Simulation summary

Crystal  Space group  System  Method  Remark  Result  experimental value
HfTi2Ag3  P4/mmm  on the lattice of HfTi2Zn3  N12-SX  -  largest atomic spin magnetic moment 0.851 μB  -
chalcopyrite AgFeSe2  -  -  GGA-PBEsol  -  largest atomic spin magnetic moment 2.990 μB  -
Tl2MnSnSe4 (thallium manganese tin selenide)  I-42m  on the lattice of Tl2MnSnTe4  PBEsol+U  -  largest atomic spin magnetic moment 4.571 μB  -
AuCrS2 (gold chromium sulfide)  R-3m  -2% biaxial strain in the (10-10) plane  PBEsol+SOC  -  largest atomic spin magnetic moment 2.839 μB; largest magnitude of the atomic orbital moment μL 0.028 μB  -
alpha-oxygen (O)  -  at 4.5 GPa  PBEsol+D3(BJ)  -  largest atomic spin magnetic moment 0.810 μB  -
BaMnSn  P4/nmm  -  r²SCAN  -  largest atomic spin magnetic moment 4.393 μB  -
MnGa2Se4  I-4  -2.4% biaxial strain in the (001) plane  GGA-PBEsol  -  largest atomic spin magnetic moment 4.153 μB; strain energy 4.180 meV per atom; direction-averaged in-plane stress σip (positive for tension) -1.204 GPa  unstrained MnGa2Se4 (I-4): ordered moment 4.8 μB (for Mn, neutron powder diffraction at 4.2 and 3 K)
MnZrF6 (manganese zirconium fluoride)  R-3  on the lattice of MnVF6  BLYP  -  largest atomic spin magnetic moment 4.525 μB  -
MnCd3Se4 (manganese cadmium selenide)  P-42m  -  N12  -  largest atomic spin magnetic moment 4.157 μB  -
ScSbNi2O6  R3  -1.5% biaxial strain in the (11-20) plane, other dimensions held  GGA-PBEsol  not the ground state  largest atomic spin magnetic moment 1.562 μB; strain energy 6.540 meV per atom; direction-averaged in-plane stress σip (positive for tension) -6.732 GPa  unstrained ScSbNi2O6 (trigonal corundum-related Ni3TeO6 type, R3): ordered moment 1.87 μB (for Ni, 1.7 K, neutron powder diffraction)
ordered MnCd0.5Hg0.5S1.5Se0.5  Pm  on the lattice of Zn2CdHgS3Se  EV93  -  largest atomic spin magnetic moment 4.325 μB  -
Fr2MnI2Cl4  I4/mmm  +1% biaxial strain in the (001) plane, other dimensions held  GGA-PBEsol  -  largest atomic spin magnetic moment 2.913 μB; strain energy 0.675 meV per atom; direction-averaged in-plane stress σip (positive for tension) 0.327 GPa  -
CsNaMoCl6 (cesium sodium molybdenum chloride)  P312  +1.2% biaxial strain in the (0001) plane  HSE06  -  largest atomic spin magnetic moment 1.711 μB  -
CuSnF6 (copper tin fluoride)  P-1  -3% uniaxial strain along [010]  HSE06  -  largest atomic spin magnetic moment 0.867 μB; strain energy 0.962 meV per atom; axial stress under uniaxial loading (tensile positive) -0.672 GPa  -
NiGaO3 (nickel gallium oxide)  P6_3/mmc  -0.5% biaxial strain in the (11-20) plane  HSE06  -  largest atomic spin magnetic moment 1.016 μB; strain energy -31.63 meV per atom; direction-averaged in-plane stress σip (positive for tension) 3.903 GPa  -
Sr2MnO2Cl2  I4/mmm  -1.6% uniaxial strain along [001]  r²SCAN+rVV10  -  largest atomic spin magnetic moment 4.220 μB; strain energy 1.260 meV per atom; axial stress under uniaxial loading (tensile positive) -1.516 GPa  -
Cd3Mn3Se4Te2  P3m1  on the lattice of Mg3Mn3Se4Te2  HLE17  -  largest atomic spin magnetic moment 4.540 μB  -
Ni2CuAgC8N8  Amm2  -  LDA  doubtful: the run may have ended in a false, metastable or unconverged electronic or spin state  largest atomic spin magnetic moment 0.000 μB  -
CaLa2VO6 (calcium lanthanum vanadium oxide)  R-3  -  GGA-PBEsol  -  largest atomic spin magnetic moment 0.774 μB  -
NiRe2O8 (nickel rhenium oxide)  P-3m1  -  LDA+U  -  largest atomic spin magnetic moment 1.781 μB  -
Ba2V3O9 (barium vanadium oxide)  P2_1  +1% biaxial strain in the (001) plane  HSE06  -  largest atomic spin magnetic moment 0.781 μB; strain energy 1.046 meV per atom; direction-averaged in-plane stress σip (positive for tension) 1.085 GPa  -
Ba2LaRuO6  R-3  +1% uniaxial strain along [11-20]  WC  not the ground state  largest atomic spin magnetic moment 1.859 μB  unstrained Ba2LaRuO6 (P-1): ordered moment 1.96 μB (powder, for Ru, neutron diffraction)
Li3RhO4  Cmmm  +1% biaxial strain in the (010) plane  r²SCAN+D3(BJ)  -  largest atomic spin magnetic moment 0.928 μB; strain energy 1.042 meV per atom; direction-averaged in-plane stress σip (positive for tension) 1.901 GPa  -
SrPbFeNbO6  F-43m  -  HSE06  not the ground state; doubtful: two programs disagree under PBEsol  largest atomic spin magnetic moment 4.190 μB; alloy formation enthalpy from the Fm-3m parent compounds Sr2FeNbO6 and Pb2FeNbO6 -0.639 meV per atom  -
CuSiSO2  Pmc2_1  at 2 GPa  PBEsol+D3  doubtful: the run may have ended in a false, metastable or unconverged electronic or spin state  largest atomic spin magnetic moment 0.000 μB  -
LaMnBiO6  P312  -  MS0  not the ground state  largest atomic spin magnetic moment 2.699 μB  -
PbMoF6 (lead molybdenum fluoride)  R-3  -  r²SCAN  doubtful: it relaxed to a cell whose proportions differ from the given one's by over 8%  largest atomic spin magnetic moment 1.277 μB  -
VWSe2Te2  P3m1  -  HSE06  -  largest atomic spin magnetic moment 1.315 μB  -
rhombohedral BiFeO3  R3c  -2% biaxial strain in the (10-10) plane  r²SCAN+rVV10  -  largest atomic spin magnetic moment 3.857 μB; strain energy 5.042 meV per atom; direction-averaged in-plane stress σip (positive for tension) -3.424 GPa  BiFeO3 (R3c): ordered moment 3.9 μB (for Fe, give or take 0.2, including the spin that spreads onto neighbouring oxygen, at 5 K, by inelastic neutron scattering, on a single crystal)
NiSiO3  R-3  on the lattice of NiGeO3  r²SCAN  -  largest atomic spin magnetic moment 1.699 μB  -
MnHfF6 (manganese hafnium fluoride)  R-3  -  WC  -  largest atomic spin magnetic moment 4.458 μB  -
MnSiO3  R-3  +1.6% biaxial strain in the (0001) plane, other dimensions held  r²SCAN  -  largest atomic spin magnetic moment 4.290 μB; strain energy 8.170 meV per atom; direction-averaged in-plane stress σip (positive for tension) 8.391 GPa  -